{"formula": "SrGdCuO4", "sg": "I4mm", "xc": "PBEsol", "lattice parameter a [Å]": 3.763, "lattice constant c [Å]": 12.16, "D_calc [g/cc]": 7.183, "average nearest-neighbor distance [Å]": 2.060}
{"formula": "PtNi2TeO6", "sg": "R3", "xc": "PBE", "lattice parameter a [Å]": 5.345, "lattice constant c [Å]": 14.01, "D_calc [g/cc]": 7.706, "average nearest-neighbor distance [Å]": 2.069, "shortest Ni nearest-neighbour distance [Å]": 2.058, "longest center-to-vertex distance in the Ni coordination polyhedron [Å]": 2.153}
{"formula": "novgorodovaite (CaCH2O3Cl)", "case": "biaxial ε_∥ = +2%, (001) plane", "xc": "PBEsol", "lattice parameter a [Å]": 9.969, "b lattice parameter [Å]": 7.402, "lattice constant c [Å]": 6.978, "D_calc [g/cc]": 2.410, "average nearest-neighbor distance [Å]": 1.423, "shortest O nearest-neighbour distance [Å]": 1.000, "experiment": "CaCH2O3Cl (C2/m): b = 7.38 Å (single crystal, 297 K, single-crystal X-ray diffraction, on the paper's own axes)"}
{"formula": "Zr5TiN6", "sg": "C2/m", "case": "+1.5% uniaxial strain parallel to [001]", "xc": "PBEsol", "lattice parameter a [Å]": 10.02, "b lattice parameter [Å]": 4.506, "lattice constant c [Å]": 6.469, "D_calc [g/cc]": 7.060, "average nearest-neighbor distance [Å]": 2.232, "shortest N nearest-neighbour distance [Å]": 2.214}
{"formula": "GeSi2C3", "sg": "P3m1", "xc": "rev-vdW-DF2", "lattice parameter a [Å]": 2.777, "lattice constant c [Å]": 10.47, "D_calc [g/cc]": 3.914, "average nearest-neighbor distance [Å]": 1.833}
{"formula": "Hf3ZrC2N2", "sg": "Pm", "xc": "PBEsol", "lattice parameter a [Å]": 5.593, "b lattice parameter [Å]": 3.231, "lattice constant c [Å]": 5.594, "D_calc [g/cc]": 11.82, "average nearest-neighbor distance [Å]": 2.271, "lattice parameter β (conventional cell) [deg]": 109.4}
{"formula": "delta′-dititanium nitride", "sg": "I4_1/amd", "case": "biaxial ε_∥ = +0.8%, (001) plane", "xc": "PBE", "lattice parameter a [Å]": 4.182, "lattice constant c [Å]": 8.832, "D_calc [g/cc]": 4.720, "average nearest-neighbor distance [Å]": 2.045, "shortest N nearest-neighbour distance [Å]": 2.045, "longest center-to-vertex distance in the N coordination polyhedron [Å]": 2.097, "experiment": "unstrained Ti2N (P42/mnm): density 4.913 g/cm³ (X-ray density); unstrained Ti2N (δ', I41/amd): a = 4.144, c = 8.787 Å"}
{"formula": "indium niobate (InNbO4)", "sg": "Cmmm", "case": "biaxial ε_∥ = +2%, (001) plane", "xc": "PBEsol", "lattice parameter a [Å]": 6.898, "b lattice parameter [Å]": 7.119, "lattice constant c [Å]": 3.100, "D_calc [g/cc]": 5.928, "average nearest-neighbor distance [Å]": 2.016, "shortest Nb nearest-neighbour distance [Å]": 1.981}
{"formula": "MnP-type nickel germanide", "case": "at a pressure of 9 GPa", "xc": "PBE", "lattice parameter a [Å]": 5.317, "b lattice parameter [Å]": 3.419, "lattice constant c [Å]": 5.700, "D_calc [g/cc]": 8.418, "average nearest-neighbor distance [Å]": 2.323, "shortest Ni nearest-neighbour distance [Å]": 2.323, "experiment": "NiGe (Pnma): a = 5.381, b = 3.428, c = 5.811 Å (diffraction, on the paper's own axes)"}
{"formula": "Co3Pd3In2Bi2", "sg": "Pmm2", "case": "biaxial ε_∥ = +2%, (010) plane", "xc": "PBEsol", "lattice parameter a [Å]": 4.476, "b lattice parameter [Å]": 5.245, "lattice constant c [Å]": 7.760, "D_calc [g/cc]": 10.42, "average nearest-neighbor distance [Å]": 2.534, "shortest Co nearest-neighbour distance [Å]": 2.425}
{"formula": "RbCuTe", "sg": "P4/nmm", "case": "biaxial ε_∥ = -0.5%, (001) plane", "xc": "PBE", "lattice parameter a [Å]": 4.698, "lattice constant c [Å]": 8.194, "D_calc [g/cc]": 5.079, "average nearest-neighbor distance [Å]": 3.020, "shortest Cu nearest-neighbour distance [Å]": 2.749, "longest center-to-vertex distance in the Cu coordination polyhedron [Å]": 2.749}
{"formula": "MgZnSn4O10", "sg": "Amm2", "xc": "r2SCAN", "lattice parameter a [Å]": 10.26, "b lattice parameter [Å]": 3.944, "lattice constant c [Å]": 10.34, "D_calc [g/cc]": 5.752, "average nearest-neighbor distance [Å]": 2.012, "shortest Zn nearest-neighbour distance [Å]": 1.956}
{"formula": "ZrNi6Si6", "sg": "P6/mmm", "case": "+1.5% uniaxial strain parallel to [0001]", "xc": "r2SCAN", "lattice parameter a [Å]": 4.895, "lattice constant c [Å]": 7.636, "D_calc [g/cc]": 6.413, "average nearest-neighbor distance [Å]": 2.389, "shortest Zr nearest-neighbour distance [Å]": 2.634, "longest center-to-vertex distance in the Zr coordination polyhedron [Å]": 3.112}
{"formula": "CsLiCoF4", "sg": "P4/mmm", "xc": "r2SCAN", "lattice parameter a [Å]": 4.032, "lattice constant c [Å]": 6.908, "D_calc [g/cc]": 4.064, "average nearest-neighbor distance [Å]": 2.159, "shortest Cs nearest-neighbour distance [Å]": 3.225, "longest center-to-vertex distance in the Cs coordination polyhedron [Å]": 3.454}
{"formula": "Al2B4N5P", "sg": "Cm", "case": "at a pressure of 1.5 GPa", "xc": "r²SCAN+rVV10", "lattice parameter a [Å]": 14.51, "b lattice parameter [Å]": 2.574, "lattice constant c [Å]": 8.125, "D_calc [g/cc]": 2.380, "average nearest-neighbor distance [Å]": 1.542, "shortest Al nearest-neighbour distance [Å]": 1.736}
{"formula": "AuCuSn2", "sg": "Pnnm", "xc": "PBEsol", "lattice parameter a [Å]": 5.227, "b lattice parameter [Å]": 7.280, "lattice constant c [Å]": 4.308, "D_calc [g/cc]": 10.09, "average nearest-neighbor distance [Å]": 2.671}
{"formula": "Ca4Ag2PbBi", "sg": "R-3m", "xc": "PBE", "lattice parameter a [Å]": 5.402, "lattice constant c [Å]": 26.52, "D_calc [g/cc]": 5.888, "average nearest-neighbor distance [Å]": 3.245}
{"formula": "Fe2Co2N", "sg": "P4/mmm", "case": "biaxial ε_∥ = +0.8%, (001) plane", "xc": "PBE", "lattice parameter a [Å]": 3.817, "lattice constant c [Å]": 3.666, "D_calc [g/cc]": 7.574, "average nearest-neighbor distance [Å]": 2.026, "shortest N nearest-neighbour distance [Å]": 1.833, "longest center-to-vertex distance in the N coordination polyhedron [Å]": 1.908}
{"formula": "CuGaBTe4", "sg": "I-4", "xc": "PBE", "lattice parameter a [Å]": 5.542, "lattice constant c [Å]": 12.06, "D_calc [g/cc]": 5.868, "average nearest-neighbor distance [Å]": 2.393, "shortest Te nearest-neighbour distance [Å]": 2.300, "longest center-to-vertex distance in the Te coordination polyhedron [Å]": 2.659}
{"formula": "TaTiRu2", "sg": "P4/mmm", "xc": "PBEsol", "lattice parameter a [Å]": 3.073, "lattice constant c [Å]": 6.255, "D_calc [g/cc]": 12.12, "average nearest-neighbor distance [Å]": 2.660, "shortest Ti nearest-neighbour distance [Å]": 2.643, "longest center-to-vertex distance in the Ti coordination polyhedron [Å]": 2.643}
{"formula": "In2PSb", "sg": "P3m1", "case": "+0.5% biaxial strain in the (0001) plane", "xc": "LDA", "lattice parameter a [Å]": 4.351, "lattice constant c [Å]": 7.141, "D_calc [g/cc]": 5.422, "average nearest-neighbor distance [Å]": 2.605, "shortest Sb nearest-neighbour distance [Å]": 2.735, "longest center-to-vertex distance in the Sb coordination polyhedron [Å]": 2.799}
{"formula": "TaNbRu2", "sg": "P4/mmm", "case": "-2.4% biaxial strain in the (001) plane", "xc": "PBE", "lattice parameter a [Å]": 2.991, "lattice constant c [Å]": 7.057, "D_calc [g/cc]": 12.52, "average nearest-neighbor distance [Å]": 2.716, "shortest Nb nearest-neighbour distance [Å]": 2.835, "longest center-to-vertex distance in the Nb coordination polyhedron [Å]": 2.991}
{"formula": "Al2B2N3P", "sg": "Amm2", "xc": "PBE", "lattice parameter a [Å]": 3.020, "b lattice parameter [Å]": 6.007, "lattice constant c [Å]": 8.882, "D_calc [g/cc]": 3.062, "average nearest-neighbor distance [Å]": 1.780}
{"formula": "CoPd3GeSi3", "sg": "Pm", "xc": "PBEsol", "lattice parameter a [Å]": 5.499, "b lattice parameter [Å]": 3.364, "lattice constant c [Å]": 6.077, "D_calc [g/cc]": 7.904, "average nearest-neighbor distance [Å]": 2.369, "lattice parameter β (conventional cell) [deg]": 90.13}